Calculated properties

KNaMg2P2 (space group P4mm) was studied in PET-MAD-S 1.6+D3(BJ) (machine-learned potential), where its volume equals 22.7 Å³ per atom.

ordered In0.5Ga0.5N (space group R3m) was studied in PET-OMat-S (machine-learned potential), where its volume equals 13.9 Å³ per atom.

Within r2SCAN, Li6InSn (space group P-6m2) is found to have a volume of 18.7 Å³ per atom.

Within PET-MAD-S 1.6+D3(BJ) (machine-learned potential), LaFClI (space group R3m) (-0.75% biaxial strain parallel to (0001)) is found to have a volume of 27.2 Å³ per atom.

When unstrained NbNi3 (Pmmn) is measured, the volume is 12.32 Å³/atom (diffraction). Within r2SCAN, NbNi3 (space group Pmmn) (+1.6% biaxial strain in the (010) plane) is found to have a volume of 12.3 Å³ per atom.

Ga3P2As (space group C222) was studied in GFN1-xTB (tight binding), where its volume equals 22.9 Å³ per atom.

Within r2SCAN, Mg3ZnGe2O8 (space group R-3m) is found to have a volume of 10.1 Å³ per atom.

PdTeI2 (space group P21/m) was studied in rVV10, where its volume equals 31.7 Å³ per atom.

SrRhGa (space group P4/nmm) was studied in HSE06, where its volume equals 24.3 Å³ per atom.

Within HSE06, MgTaAu2 (space group Pmmm) is found to have a volume of 17.4 Å³ per atom.

Within PET-OMAD-S (machine-learned potential), Hf6NiGe2 (space group P-62m) is found to have a volume of 18.6 Å³ per atom.

RbNaSe (space group P4/nmm) was studied in SCAN, where its volume equals 30.7 Å³ per atom.

Within r2SCAN, Zr2MoAu (space group Fm-3m) is found to have a volume of 19.1 Å³ per atom.

Within rVV10, Sn3Se4Te2 (space group P3m1) (at 3 GPa) (remark: doubtful: it relaxed to a cell whose proportions differ from the given one's by over 8%) is found to have a volume of 26.7 Å³ per atom.

Within HSE06, In3Ga2P4Sb (space group Cm) is found to have a volume of 25.1 Å³ per atom.

FeAu7 (space group Fm-3m) was studied in r2SCAN (remark: not the ground state), where its volume equals 17.1 Å³ per atom.

delafossite PtCoO2 (at p = 10 GPa) was studied in SevenNet-l3i5 (machine-learned potential), where its volume equals 10.3 Å³ per atom.

Within TM, BaCdGa3 (space group I-4m2) is found to have a volume of 22.8 Å³ per atom.

OCl2 (space group I41/amd) was studied in LDA, where its volume equals 17.8 Å³ per atom.

Within PBEsol, In2BBi3 (space group Cm) is found to have a volume of 25.4 Å³ per atom.

NbMoS3Se (space group P3m1) (uniaxial strain ∥ [11-20]: +0.75%) was studied in rev-vdW-DF2, where its volume equals 19.5 Å³ per atom.

CsVOBrCl3 (space group P1) (+2% biaxial strain parallel to (100)) was studied in LDA, where its volume equals 25.2 Å³ per atom.

Within r2SCAN, CuInAl3GaO8 (space group R3m) is found to have a volume of 10.1 Å³ per atom.

Within SevenNet-l3i5 (machine-learned potential), HfZr2C3 (space group P3m1) (-0.8% biaxial strain parallel to (0001)) is found to have a volume of 16.3 Å³ per atom.

Measurements on Ag2CO3 (P21/m) at ambient pressure find a volume of 12.57 Å³/atom (diffraction). monoclinic disilver carbonate (at p = 7.5 GPa) was studied in MACE-MPA-0 (machine-learned potential), where its volume equals 12.0 Å³ per atom.

Within r2SCAN+SOC, MgCd2PbSSe3 (space group Pm) is found to have a volume of 28.6 Å³ per atom.

Experiment gives LaRhAs (I41md) a volume of 21.84 Å³/atom (diffraction). LaRhAs (space group I41md) was studied in r2SCAN, where its volume equals 22.0 Å³ per atom.

Within HSE06, La2PtCu (space group Amm2) is found to have a volume of 25.6 Å³ per atom.

CdSb2 (space group Pna21) was studied in rSCAN, where its volume equals 36.1 Å³ per atom.

Experiment gives unstrained WB (I41/amd) a volume of 10.27 Å³/atom (diffraction). Within TM, β-WB (space group Cmcm) (+0.5% uniaxial strain along [001]) is found to have a volume of 10.3 Å³ per atom.

Y3Au2In (space group P4/mmm) (+2% biaxial strain parallel to (100)) was studied in PBEsol, where its volume equals 23.9 Å³ per atom.

Within r2SCAN, Th2N2Se (space group P-3m1) is found to have a volume of 20.3 Å³ per atom.